Calculated properties

Within SCAN, InBAsP (space group Pmm2) is found to have a calculated band gap of 0.00 eV. Within PBE+D3(BJ), ordered W₀.₅Mo₀.₅SSe (space group Cm) is found to have a shortest distance from S to its first shell of neighbours of 2.400 Å and a longest distance from S to its first shell of neighbours of 2.415 Å. Within DFT (PBE), Ta5NbN3 (space group Cm) (+2% biaxial strain in the (001) plane, other dimensions held) is found to have a density of states within about 0.2 eV of the Fermi level of 0.364 states/eV per atom, an energy relative to the unstrained cell of 20.41 meV/atom and a mean in-plane stress, positive in tension of 11.58 GPa. TiMoS₄ (space group P2/m) was studied in GFN1-xTB (tight binding) (remark: doubtful: it relaxed to a cell whose proportions differ from the given one's by over 8%), where its bulk modulus equals 41 GPa. Na3LiAl4O8 (space group C2) was studied in MACE-MPA-0 (machine-learned potential), where its bulk modulus equals 78 GPa. Within DFT (LDA), NiAl₂ (space group P3̄m1) ((0001) in-plane biaxial strain of +1.5%, no out-of-plane cell relaxation) is found to have a density of states within about 0.2 eV of the Fermi level of 0.431 states/eV per atom. InGaTe₃ (space group R32) was studied in MACE-MPA-0 (machine-learned potential), where its elastic constant C11 equals 51.62 GPa, its elastic constant C12 equals 57.17 GPa, its elastic constant C13 equals 25.81 GPa, its elastic constant C33 equals 48.72 GPa and its elastic constant C44 equals -9.38 GPa. Ta2O5 (space group Pmm2) was studied in DFT (PBE), where its volume equals 12.8 Å³ per atom. Experimentally, Ta2O5 (Pmmm) has a volume of 12.73 Å³/atom (diffraction).